{"compound": "Ag2HgSnS2Se2", "space_group": "Fmm2", "system": "-2.4% equibiaxial strain in (001)", "method": "DFT-LDA", "strain energy per atom [meV atom⁻¹]": 4.424, "avg. in-plane stress (+ = tension) [GPa]": -1.204}
{"compound": "InGa2Sb2P", "space_group": "Cmc21", "method": "PET-OMAD-S (machine-learned potential)", "K0 [GPa]": 53}
{"compound": "Cd2SnSiAs4", "space_group": "I-42m", "system": "uniaxially strained by +3.6% along [100]", "method": "MACE-MPA-0 (machine-learned potential)", "frequency of the lowest Γ-point optical mode (negative values denote imaginary frequencies) [cm^-1]": 44.58}
{"compound": "In3P2N", "space_group": "Imm2", "method": "DFT (r2SCAN)", "remark": "without LO-TO splitting", "highest phonon wavenumber at q = 0 (without LO–TO splitting) [cm^-1]": 513}
{"compound": "PdGeSi", "space_group": "I4mm", "method": "optB88-vdW", "frequency of the lowest Γ-point optical mode (negative values denote imaginary frequencies) [cm^-1]": -39.15}
{"compound": "SnSb2Te4", "space_group": "R-3m", "system": "biaxially strained by +2.4% in the (0001) plane, cell otherwise fixed", "method": "rVV10", "remark": "without LO-TO splitting", "highest phonon wavenumber at q = 0 (without LO–TO splitting) [cm^-1]": 144, "experiment": "unstrained SnSb2Te4 (rhombohedral septuple-layer, R-3m): highest zone-centre phonon = 162.4 cm⁻¹ (single crystal, 300 K, Raman)"}
{"compound": "Ag2SbS3", "space_group": "Imm2", "method": "hybrid DFT (HSE06)", "remark": "doubtful: it relaxed to a cell whose proportions differ from the given one's by over 8%", "K0 [GPa]": 43}
{"compound": "Ag2LuGaSe4", "space_group": "I-4", "method": "PET-MAD-S 1.6 (machine-learned potential)", "formation energy from the elements [eV/atom]": -0.83}
{"compound": "Ru3CoNi2", "space_group": "Pmmm", "method": "DFT (PBEsol)", "total magnetic moment per atom [μB per atom]": 0.23}
{"compound": "AlB2-type NbB2", "space_group": "P6/mmm", "method": "DFT (r2SCAN)", "calculated density [g/cm3]": 6.867, "mean distance to the closest neighbouring atom [Å]": 2.008, "length of lattice vector a [Å]": 3.102, "lattice parameter c [Å]": 3.323, "mean interatomic distance between niobium and its 12 nearest neighbouring atoms [Å]": 2.443, "experiment": "density = 6.97 g/cm³ (hexagonal), a = 3.111 Å (hexagonal)"}
{"compound": "nine-layer rhombohedral barium ruthenium trioxide", "system": "uniaxially strained by -2.4% along [11-20]", "method": "DFT (PBEsol)", "remark": "without LO-TO splitting", "highest phonon wavenumber at q = 0 (without LO–TO splitting) [cm^-1]": 696, "experiment": "unstrained BaRuO3 (9-layer polytype, R-3m): highest zone-centre phonon = 625 cm⁻¹ (single crystal, 300 K, Raman scattering)"}
{"compound": "K2CaI3Br", "space_group": "Cm", "method": "DFT (r2SCAN)", "calculated energy gap [eV]": 4.11}
{"compound": "SnGe5Si2", "space_group": "Cmm2", "system": "+3% equibiaxial strain in (001)", "method": "DFT-LDA", "DOS within ~0.2 eV of EF [states/eV per atom]": 0.044, "strain energy per atom [meV atom⁻¹]": 15.27, "avg. in-plane stress (+ = tension) [GPa]": 3.364}
{"compound": "pentalithium aluminate (Li5AlO4)", "space_group": "P2/m", "method": "SevenNet-l3i5 (machine-learned potential)", "formation energy from the elements [eV/atom]": -2.10}
{"compound": "Bi3SbS4Br4", "space_group": "P1", "method": "r2SCAN+D3(BJ)", "frequency of the lowest Γ-point optical mode (negative values denote imaginary frequencies) [cm^-1]": 36.84}
{"compound": "NaCaBi", "space_group": "F-43m", "method": "DFT-LDA", "frequency of the lowest Γ-point optical mode (negative values denote imaginary frequencies) [cm^-1]": 141.8}
{"compound": "TaRh2Al", "space_group": "I4/mmm", "method": "MACE-MPA-0 (machine-learned potential)", "elastic stiffness constant C44 [GPa]": 95.68, "isotropic Poisson ratio (VRH)": 0.362, "vL (polycrystal) [km/s]": 5.396, "polycrystalline shear wave velocity [km/s]": 2.506, "ΘD (elastic) [K]": 342.2}
{"compound": "SbNS2Cl6", "space_group": "Immm", "system": "under 2 GPa pressure", "method": "rVV10", "calculated energy gap [eV]": 0.73}
{"compound": "Ti2TaAl3", "space_group": "Pmmm", "method": "MACE-MPA-0 (machine-learned potential)", "mean atomic volume [Å³ per atom]": 16.3}
{"compound": "PbSn5Se6", "space_group": "C2/m", "method": "DFT (r2SCAN)", "formation energy from the elements [eV/atom]": -0.45}
{"compound": "NbNi6Si", "space_group": "P-6m2", "method": "SevenNet-l3i5 (machine-learned potential)", "K0 [GPa]": 224}
{"compound": "CoNiGe2Si2", "space_group": "R-3m", "method": "DFT (PBEsol)", "K0 [GPa]": 153}
{"compound": "Zn2Cd2SeTe3", "space_group": "C2", "method": "DFT (PBEsol)", "remark": "without LO-TO splitting", "highest phonon wavenumber at q = 0 (without LO–TO splitting) [cm^-1]": 201}
{"compound": "MgScIrGe", "space_group": "F-43m", "method": "DFT-LDA", "hole conductivity effective mass (directional harmonic mean) [m0]": 0.443}
{"compound": "NbVFe", "space_group": "Imma", "system": "+2.4% biaxial strain in the (010) plane", "method": "BLYP", "total magnetic moment per atom [μB per atom]": 0.26}
{"compound": "MgCd2HgTe4", "space_group": "P2/m", "method": "rVV10", "remark": "doubtful: it includes the strain energy of another functional's geometry", "formation energy from the elements [eV/atom]": -0.27}
{"compound": "MgAcGeBr", "space_group": "R-3m", "system": "under 0.5 GPa pressure", "method": "MACE-MPA-0+D3(BJ) (machine-learned potential)", "remark": "without LO-TO splitting", "highest phonon wavenumber at q = 0 (without LO–TO splitting) [cm^-1]": 262}
{"compound": "Sr3Hf3Sb2P4", "space_group": "P-1", "method": "DFT (PBEsol)", "formation energy from the elements [eV/atom]": -1.04}
{"compound": "Al4BAs4Sb", "space_group": "R3m", "method": "DFT (r2SCAN)", "calculated density [g/cm3]": 4.008, "mean distance to the closest neighbouring atom [Å]": 2.375, "length of lattice vector a [Å]": 3.973, "lattice parameter c [Å]": 49.12, "Al-site bond length averaged over the 4 nearest neighbours [Å]": 2.479}
{"compound": "GeNi3Si2", "space_group": "P4mm", "system": "on the lattice of PtNi3Si2", "method": "DFT (r2SCAN)", "mean distance to the closest neighbouring atom [Å]": 2.371, "Ge-site bond length averaged over the 13 nearest neighbours [Å]": 2.737}
{"compound": "SrCa3Se8", "space_group": "P2", "method": "AM05", "formation energy from the elements [eV/atom]": -1.34}
{"compound": "SnGe4SSe4", "space_group": "R3m", "system": "uniaxially strained by -3% along [0001]", "method": "DFT-LDA", "remark": "doubtful: it relaxed to a cell whose proportions differ from the given one's by over 8%", "strain energy per atom [meV atom⁻¹]": 3.284, "uniaxial stress (+ tensile, − compressive) [GPa]": -1.630}